{"formula": "stishovite (silicon(IV) oxide)", "sg": "P42/mnm", "xc": "revPBE", "volume [Å³ per atom]": 8.1, "expt.": "volume 7.75 Å³/atom (diffraction)"}
{"formula": "Ca3AsSb", "sg": "Pmm2", "case": "(001) in-plane biaxial strain of +2%", "xc": "LAK", "electron band mass [m_e]": 0.77}
{"formula": "Sr3Si2Sb4", "sg": "C2/c", "xc": "LDA", "remark": "doubtful", "electron band mass [m_e]": 0.47}
{"formula": "AuIn", "sg": "P4/mmm", "case": "+3% axial strain in the [001] direction", "xc": "MACE-MPA-0 (machine-learned potential)", "total energy per atom referenced to zero strain [meV/atom]": 0.348, "uniaxial stress (tension positive) [GPa]": 0.090}
{"formula": "ZrSi2O6", "sg": "C222", "xc": "HSE06@PBE", "calculated VBM–CBM gap [eV]": 6.78}
{"formula": "GeSi2", "sg": "C2/c", "case": "(001) in-plane biaxial strain of -2.4%", "xc": "PET-OMAD-S (machine-learned potential)", "total energy per atom referenced to zero strain [meV/atom]": 14.46, "mean in-plane stress (negative in compression) [GPa]": -4.804}
{"formula": "Mg3Sb2As2P2", "sg": "Cmm2", "case": "+1% axial strain in the [010] direction", "xc": "MACE-MPA-0 (machine-learned potential)", "total energy per atom referenced to zero strain [meV/atom]": 0.271, "uniaxial stress (tension positive) [GPa]": 0.326}
{"formula": "CsTlBrF2", "sg": "Imm2", "xc": "PBE", "crystallographic density Dx [g/cc]": 5.138, "mean nearest-neighbour distance [Å]": 2.560, "cell length a [Å]": 7.943, "cell parameter along the b axis [Å]": 9.754, "length of lattice vector c [Å]": 7.595, "mean first-shell distance ⟨R⟩ for the Br site [Å]": 2.747}
{"formula": "rock-salt muriate of potash", "case": "-3.6% (001) biaxial strain, out-of-plane dimension fixed", "xc": "PBE+D3(BJ)", "total energy per atom referenced to zero strain [meV/atom]": 15.19, "mean in-plane stress (negative in compression) [GPa]": -2.441}
{"formula": "In2AlP2As", "sg": "P3m1", "xc": "r2SCAN", "volume [Å³ per atom]": 24.7}
{"formula": "ZrAl", "sg": "P4/mmm", "xc": "PBE", "crystallographic density Dx [g/cc]": 5.077, "mean nearest-neighbour distance [Å]": 2.997, "cell length a [Å]": 3.046, "length of lattice vector c [Å]": 4.166, "average nearest-neighbor distance at the 12-coordinate Zr site [Å]": 3.013, "expt.": "ZrAl (Cmcm): density 5.022 g/cm³ (X-ray density)"}
{"formula": "cubic BaFeO3", "sg": "Pm-3m", "case": "moments aligned ferromagnetically", "xc": "r2SCAN", "volume [Å³ per atom]": 12.2, "expt.": "BaFeO3 (R3m): volume 13.08 Å³/atom (293 K, diffraction)"}
{"formula": "Zr3Se2S4", "sg": "P-1", "xc": "r2SCAN+D3(BJ)", "calculated VBM–CBM gap [eV]": 0.94}
{"formula": "anhydrous calcium sulfate (CaSO4)", "sg": "F-43m", "case": "-2% axial strain in the [111] direction", "xc": "PBEsol+D3(BJ)", "volume [Å³ per atom]": 25.0, "expt.": "unstrained CaSO4 (Cmcm): volume 12.73 Å³/atom (diffraction)"}
{"formula": "PbRuO3Te", "sg": "Amm2", "xc": "PBE", "net magnetic moment μ [Bohr magnetons per atom]": 0.15}
{"formula": "Ta2MoReS8", "sg": "Cm", "case": "(100) in-plane biaxial strain of -1.2%", "xc": "r2SCAN+D3(BJ)", "maximum first-shell bond length around sulfur [Å]": 2.457, "strain along the (100) plane normal [%]": 0.569}
{"formula": "ordered HgS0.5Se0.5", "sg": "P3m1", "case": "(0001) in-plane biaxial strain of +3%", "xc": "Stillinger-Weber (force field)", "volume [Å³ per atom]": 27.4}
{"formula": "ordered In0.75Al0.25P", "sg": "Cm", "xc": "vdW-DF-cx", "calculated VBM–CBM gap [eV]": 1.06, "expt.": "In0.75Al0.25P (alloy, P63mc): band gap 2.05 eV (nanostructure, 300 K, cathodoluminescence)"}
{"formula": "Cu2Zn3O5", "sg": "R3m", "xc": "PBEsol", "calculated VBM–CBM gap [eV]": 0.00}
{"formula": "NbSiC2", "sg": "P3m1", "xc": "PBEsol", "ΔHf [eV/atom]": 0.05}
{"formula": "HfCoGe2Si2", "sg": "R3m", "xc": "PBE", "volume [Å³ per atom]": 16.4}
{"formula": "α-zirconium", "case": "(10-10) in-plane biaxial strain of +2%", "xc": "MACE-MPA-0 (machine-learned potential)", "volume [Å³ per atom]": 23.9, "expt.": "unstrained Zr (P63/mmc): volume 23.28 Å³/atom (diffraction)"}
{"formula": "TaNbC", "sg": "P3m1", "case": "P3m1 ordering, 40% unlike pairs", "xc": "r2SCAN", "DOS near EF (about ±0.4 eV) [states/eV per atom]": 0.306}
{"formula": "galena (lead sulphide)", "xc": "LDA", "Hill-averaged Poisson ratio": 0.268, "polycrystalline P-wave velocity [km/s]": 3.805, "isotropic aggregate VS [km/s]": 2.141, "Debye temperature from elastic wave velocities [K]": 241.9, "expt.": "Poisson's ratio 0.267 (treated as isotropic solid), longitudinal speed of sound 3460 m/s, or 3.46 km/s (NaCl type), transverse speed of sound 1910 m/s (NaCl type), Debye temperature 228 K"}
{"formula": "ordered Cd0.6Hg0.4Te", "sg": "R3m", "xc": "PBE", "remark": "without LO-TO splitting", "highest optical phonon frequency at Γ [cm-1]": 144}
{"formula": "Mg4Si3GeN8", "sg": "P1", "xc": "SevenNet-0+D3(BJ) (machine-learned potential)", "lowest zone-center optical phonon frequency (negative if imaginary) [cm-1]": 179.7}
{"formula": "MoReS3Te", "sg": "P3m1", "xc": "SCAN", "net magnetic moment μ [Bohr magnetons per atom]": 0.09}
{"formula": "ScInO3", "sg": "R-3", "xc": "LDA", "bulk modulus [GPa]": 191}
{"formula": "ordered Sn0.75Ge0.25S0.25Se1.75", "case": "free-standing 2D crystal, -1% equibiaxial in-plane strain", "xc": "HSE06+D3(BJ)", "remark": "doubtful", "CBM depth below vacuum [eV]": 5.19}
{"formula": "Pb2HfTiO6", "sg": "Fm-3m", "case": "+2.4% uniaxial strain along [110]", "xc": "SevenNet-0 (machine-learned potential)", "total energy per atom referenced to zero strain [meV/atom]": 3.636, "uniaxial stress (tension positive) [GPa]": 3.763}
{"formula": "LaSc2LuO6", "sg": "R3", "xc": "MACE-MPA-0+D3(BJ) (machine-learned potential)", "c44 [GPa]": 71.06}
{"formula": "gallium(III) phosphate (GaPO4)", "sg": "I-4", "xc": "r2SCAN", "bulk modulus [GPa]": 26}